First-principles data

DFT-HSE06 predicts that Cr3C2 (Cmcm) has a volume of 9 Å³ per atom. As measured, Cr3C2 (Pnma) has a volume of 9.02 Å³/atom (diffraction).
DFT-PBEsol predicts that BaScB2O6 (R-3) has a volume of 13 Å³ per atom.
DFT (LDA) gives 3R-CuAlO2 (+1% axial strain in the [0001] direction) a volume of 10 Å³ per atom. When unstrained CuAlO2 (R-3m) is measured, the volume is 10.04 Å³/atom (diffraction).
DFT-PBEsol predicts that Ba4AsTe3 (Pm-3m) has a volume of 40 Å³ per atom.
SG4 predicts that CeNiAl (P-62m) has a volume of 18 Å³ per atom.
DFT-PBEsol gives Pb2CdSSe2 (I4mm) (+0.8% biaxial strain in the (001) plane) a volume of 26 Å³ per atom.
PET-OMat-S (machine-learned potential) gives AgCo2Sn4 (R-3m) a volume of 20 Å³ per atom.
DFT-r2SCAN predicts that Ti2NbCo8Al (Fmmm) has a volume of 12 Å³ per atom.
DFT-PBEsol gives Ni5In3 (Cmmm) a volume of 14 Å³ per atom.
DFT-PBEsol gives Hg2PoTe (P4/mmm) (+3% uniaxial strain along [110]) a volume of 29 Å³ per atom.
DFT-PBEsol predicts that Mn2NiAu3 (Cmmm) has a volume of 15 Å³ per atom.
MACE-MPA-0 (machine-learned potential) predicts that BiSb3S3Te3 (Imm2) (remark: doubtful: it relaxed to a cell whose proportions differ from the given one's by over 8%) has a volume of 29 Å³ per atom.
DFT-HSE06 predicts that Cu2ZnSi2 (C2/m) has a volume of 15 Å³ per atom.
MACE-MPA-0 (machine-learned potential) gives InBi (P4/nmm) (-2% axial strain in the [110] direction) (remark: doubtful: it relaxed to a cell whose proportions differ from the given one's by over 8%) a volume of 32 Å³ per atom. Experiment gives unstrained InBi (P4/nmm) a volume of 29.88 Å³/atom (diffraction).
DFT-PBEsol predicts that NiAgRu6 (P2/m) has a volume of 13 Å³ per atom.
AM05 gives Zr6PtSn (Pm-3) a volume of 20 Å³ per atom.
DFT-PBEsol predicts that MnPtCoGe (F-43m) has a volume of 13 Å³ per atom.
DFT-r2SCAN gives MgNbO3 (Cmcm) a volume of 15 Å³ per atom.
r2SCAN+D3(BJ)-ATM predicts that HfPdCu (I4mm) (-0.5% (110) biaxial strain) has a volume of 16 Å³ per atom.
DFT (LDA) gives KAlHfTiO6 (F-43m) a volume of 12 Å³ per atom.
DFT-r2SCAN predicts that LaMnPtGe2 (I-4m2) (-2% (001) biaxial strain) has a volume of 19 Å³ per atom.
DFT-r2SCAN gives Mg3Pt3Ga2 (Immm) a volume of 16 Å³ per atom.
DFT-PBEsol predicts that La2CdPtO6 (R-3) (+1.2% uniaxial strain along [1-100]) has a volume of 14 Å³ per atom.
PET-OMat-S (machine-learned potential) predicts that LaPd3B (Pm-3m) has a volume of 17 Å³ per atom. As measured, LaPd3B (Pm-3m) has a volume of 15.13 Å³/atom (diffraction).
DFT-r2SCAN gives Ti2W3Sn (Cmmm) a volume of 17 Å³ per atom.
DFT-PBEsol predicts that Na2Se5 (C2/m) has a volume of 24 Å³ per atom.
rev-vdW-DF2 predicts that GeSb4Se7 (P-3m1) (+1% uniaxial strain along [1-100]) has a volume of 26 Å³ per atom.
DFT-PBEsol gives Mg6Te5Se (C2/m) a volume of 25 Å³ per atom.
DFT-PBEsol gives Mn2Al3Ga3 (C222) (-2.4% biaxial strain in the (001) plane) a volume of 13 Å³ per atom.
PET-OMAD-S (machine-learned potential) predicts that Hg4Mg3Se2Te5 (R3m) has a volume of 32 Å³ per atom.
DFT-r2SCAN gives MgHg2Zn3Se6 (Pmm2) a volume of 25 Å³ per atom.
DFT-PBEsol predicts that MgZn6S7 (R3m) has a volume of 20 Å³ per atom.